CaMgAu₂Al (space group F222)
functional: PET-OMat-S (machine-learned potential)
mean atomic volume: 21.7 Å^3/atom

NbAg₄ (space group I4/m)
functional: DFT (LDA)
mean atomic volume: 16.3 Å^3/atom

ordered Cs₀.₅K₁.₅Pb₂O₃ (space group R3)
functional: DFT-HSE06
mean atomic volume: 23.8 Å^3/atom

NiCu₂Sn₂ (space group P6̄m2)
functional: PET-OMat-S (machine-learned potential)
mean atomic volume: 16.7 Å^3/atom

ZrTiGe (space group P6̄2m)
functional: MACE-MPA-0 (machine-learned potential)
mean atomic volume: 18.0 Å^3/atom

ordered HgSe₀.₁₂₅Te₀.₈₇₅ (space group P4̄2m)
functional: Stillinger-Weber (force field)
mean atomic volume: 33.0 Å^3/atom

Pb2MgSSe2 (space group Imm2)
functional: SevenNet-l3i5 (machine-learned potential)
mean atomic volume: 26.0 Å^3/atom

Al2BAs3 (space group P3m1), -0.5% uniaxial strain along [0001]
functional: DFT-PBEsol
mean atomic volume: 19.8 Å^3/atom

ordered Cd₀.₅Hg₀.₅Se₀.₂₅S₀.₇₅ (space group C2)
functional: vdW-DF3-opt2
mean atomic volume: 26.7 Å^3/atom

CaZnSi (space group P6₃/mmc)
functional: PET-OMAD-S (machine-learned potential)
mean atomic volume: 20.4 Å^3/atom

Au₃BiS₄ (space group I4̄2m)
functional: DFT-PBEsol
remark: doubtful: two programs disagree under PBEsol
mean atomic volume: 23.7 Å^3/atom

CsK₂BiF₆ (space group R3)
functional: CAM-B3LYP
mean atomic volume: 22.2 Å^3/atom

ordered Cs₀.₅Rb₀.₅NaS (space group P4mm)
functional: DFT-PBEsol
mean atomic volume: 28.3 Å^3/atom

ZrTaZn₄ (space group F4̄3m)
functional: r2SCAN+rVV10
mean atomic volume: 15.3 Å^3/atom

WC-type ZrTe, +0.75% axial strain in the [112̄0] direction
functional: CHGNet 0.3.0 (machine-learned potential)
remark: doubtful: it relaxed to a cell whose proportions differ from the given one's by over 8%
mean atomic volume: 24.4 Å^3/atom
measured: unstrained ZrTe (P-6m2): volume = 23.68 Å³/atom (diffraction)

ordered Rb₀.₅Na₀.₅TaO₃ (space group Fm3̄m)
functional: DFT (LDA)
mean atomic volume: 12.4 Å^3/atom

ordered In₀.₂₅Al₀.₇₅Sb₀.₅As₀.₅ (space group P3m1)
functional: DFT-PBEsol
mean atomic volume: 27.1 Å^3/atom

MgTi₂O₅ (space group Cmcm)
functional: PET-OMat-S (machine-learned potential)
mean atomic volume: 13.5 Å^3/atom
measured: volume = 11.37 Å³/atom (diffraction)

Mg₅ZnO₆ (space group P4/mmm), at 4.5 GPa
functional: DFT-PBEsol
mean atomic volume: 9.2 Å^3/atom

Sc2NiAl8 (space group P4/mmm)
functional: r2SCAN+SOC
mean atomic volume: 16.4 Å^3/atom

RbTaO₃ (space group R3̄)
functional: MACE-MPA-0 (machine-learned potential)
mean atomic volume: 17.0 Å^3/atom
measured: RbTaO3 (C2/m): volume = 16.53 Å³/atom (diffraction)

ordered Ba₂Si₀.₅Ge₀.₅O₄ (space group Pmn2₁), at 16 GPa
functional: DFT-r2SCAN
mean atomic volume: 14.2 Å^3/atom

CsK₂ScP₂O₈ (space group P3̄m1), -1.2% axial strain in the [112̄0] direction
functional: DFT-PBEsol
mean atomic volume: 14.5 Å^3/atom
measured: unstrained CsK2ScP2O8 (P-3m1): volume = 14.72 Å³/atom (293 K, diffraction)

Zr4MoPd (space group P4/mmm)
functional: MACE-MPA-0 (machine-learned potential)
mean atomic volume: 20.1 Å^3/atom